crystal; space group; system; theory; remark; result; measured
N3 Ta1 V3; C2/m, no. 12; -; DFT (r2SCAN); -; "mean density of states in a window of roughly ±0.4 eV centred on EF 0.567 states/eV per atom; ΔE_mix vs. I4/mmm V4N3 and I4/mmm Ta4N3 21.48 meV per atom"; -
CaCo4As2; -; (100) film, about 14 Å thick (on the ordered crystal's own axes); DFT-PBEsol; -; computed energy band gap 0.00 eV; -
TaCo2Al; Fm-3m; Ir substituting for Co, 1 in 16; DFT-PBEsol; -; "mean density of states in a window of roughly ±0.4 eV centred on EF 0.596 states/eV per atom; spin polarization near EF -11.89 %; total spin magnetic moment of the cell 14.62 Bohr magnetons; max. atomic spin moment ms 1.039 Bohr magnetons"; -
FeGeO3 clinopyroxene; -; -; DFT (r2SCAN); -; "unit-cell parameter a 9.875 Å; unit-cell edge length b 9.049 Å; cell length c 5.174 Å; density 5.179 g/cm3; avg. NN distance rNN 1.810 Å; β (conventional cell) 101.8 deg"; a = 9.787, b = 9.132, c = 5.195 Å (powder, X-ray diffraction, on the paper's own axes)
Ge3 Hf1 N8 Si2; R3m, no. 160; neutral antisite hafnium on the germanium sublattice (Hf_Ge), 28-atom host supercell, chemical potentials taken from the elemental phases; optB88-vdW; doubtful: it includes the strain energy of another functional's geometry; E_f -3.04 eV; -
C1 Mg1 Sc1 Y2; P4/mmm, no. 123; -; r2SCAN+D3(BJ); -; mean density of states in a window of roughly ±0.4 eV centred on EF 0.831 states/eV per atom; -
Ca3 Ga2 Ge2; Immm, no. 71; -; DFT-PBEsol; -; average volume per atom 23.4 Å³ per atom; -
stannite Cu2CdSnS4; -; -; hybrid DFT (HSE06); doubtful; computed largest energy gap near the Fermi level 1.112 eV; band gap 1.45 eV